Computed values

We ran HSEsol on rhombohedral potassium niobate and found that its energy of formation is -2.67 eV per atom. Experiment gives KNbO3 (orthorhombic perovskite, Amm2) a formation enthalpy of -1336 kJ/mol (powder, 298 K, oxide melt solution calorimetry with thermochemical cycle). We ran DFT-HSE06 on AlSiCN in Pmn2$_1$, No. 31 and found that its theoretical band gap is 4.02 eV. When the (100) face of Na$_3$ON$_3$ in P4/mbm, No. 127 is calculated with r2SCAN+rVV10, the surface energy is 0.47 J/m². We ran DFT-r2SCAN on the (114) face of Ti$_9$O$_2$N$_8$ in P$\bar{1}$, No. 2 and found that its work function is 2.84 eV. We ran r2SCAN+rVV10 on Hg6EuP16Se in P1 and found that its energy of formation is -0.09 eV per atom. We ran RPBE on the (110) face of Al$_2$CoLi in Fm$\bar{3}$m, No. 225 and found that its adsorption energy of H by RPBE is -0.35 eV. When Mn2FeRh3 in P-3m1 is calculated with DFT-r2SCAN, the density is 9.53 g/cm³, the energy above competing phases is 5 meV/atom, the cohesive energy is 4.95 eV/atom and the states at Fermi level is 0.63 per eV per atom. When SmN (samarium nitride) in Fm$\bar{3}$m, No. 225 (spin polarisation off) is calculated with DFT-r2SCAN, the density is 8.46 g/cm³. Experiment gives SmN (Fm-3m) a density of 8.494 g/cm³ (X-ray). When Ru2Re3O12 in Cmm2 is calculated with DFT-r2SCAN (remark: the magnetic order is undecided), the largest atomic moment is 0.74 μB, the magnetisation is 0.07 T and the size of the spin polarisation at Fermi level is 19 %. When MoO$_3$ (molybdenum trioxide) in P2$_1$/c, No. 14 is calculated with r2SCAN+U+rVV10, the volume is 12.6 Å³ per atom. When MoO3 (Pnma) is measured, the volume is 12.68 Å³/atom (diffraction). We ran r2SCAN+rVV10 on CuHf$_2$Si$_2$PSe in P4/nmm, No. 129 and found that its net moment is 0.00 μB per atom. We ran HSEsol on In$_{18}$GeSb$_6$S$_{35}$ in Pm, No. 6 and found that its theoretical band gap is 0.52 eV.